Simulation summary

| Crystal | Symmetry | Case | Theory | Result | measured |
|---|---|---|---|---|---|
| Mg₅Ir₂Pt | No. 166 | - | r2SCAN | density ρ 9.16 g/cm^3; energy relative to competing phases 52 meV/atom; atomisation energy per atom 4.02 eV atom⁻¹; electronic DOS g(EF) 0.28 per eV per atom | - |
| Fe₂OF₃ | No. 38 | - | r2SCAN+U | density ρ 4.40 g/cm^3; energy relative to competing phases 29 meV/atom | - |
| LiInSi₂O₆ clinopyroxene | - | - | r2SCAN | total magnetic moment per atom 0.00 μB per atom | - |
| PbAlF5 | P4/nmm | - | r2SCAN+rVV10 | total magnetic moment per atom 0.00 μB per atom | - |
| Th₄Si₃Cl₂ | No. 164 | - | phonons alone in PBEsol, at 300 K | 300 K mean free path of conduction electrons 4.5 nm | - |
| TlCo₂F₆ | No. 74 | - | r2SCAN+U | maximum magnetic moment on an individual atom 3.13 Bohr magnetons; volume magnetization μ0M 0.09 T; energy by which FM order is favored over the best competing order -40 meV per magnetic atom | - |
| UV₂N₂ | No. 166 | - | r2SCAN | density ρ 10.30 g/cm^3; energy relative to competing phases 168 meV/atom; atomisation energy per atom 5.97 eV atom⁻¹; electronic DOS g(EF) 0.81 per eV per atom | - |
| RbSnCl₃ | No. 62 | nonmagnetic calculation | r2SCAN | E_f -1.61 eV atom⁻¹ | - |
| Ba2TcO4 | Pbam | - | HSE06 | V/N 16.0 Å^3/atom | - |
| Cu₂CoSiS₄ | No. 121 | - | PBE | V/N 17.8 Å^3/atom | volume = 17.87 Å³/atom (diffraction) |
| Ti₂Re | No. 139 | - | r2SCAN | V/N 16.0 Å^3/atom | - |
| LiGaH₄ | No. 82 | - | HSE06 | calculated energy band gap 6.02 eV | - |